Relaxed structures from a DFT study of InSb (F-43m) with Bi on 6.25% of the Sb sites (9.0×10²⁰ cm⁻³); periodic array of neutral dopants, at the undoped r2SCAN+rVV10 lattice

They can include metastable forms, forms that only their symmetry keeps from distorting, and reference structures, such as a clean host or a free molecule. Many lattices were held, and may come from another functional.

A doped cell (BiIn16Sb15), relaxed in r2SCAN on the undoped crystal's lattice:
{"group": "I-43m", "cell": {"a": 13.041}, "sites": [["Bi", "2a", 0, 0, 0], ["In", "8c", 0.1274, 0.1274, 0.8726], ["In", "24g", 0.1247, 0.1247, 0.3751], ["Sb", "6b", 0, 0, 0.5], ["Sb", "24g", 0.0002, 0.2507, 0.2507]]}
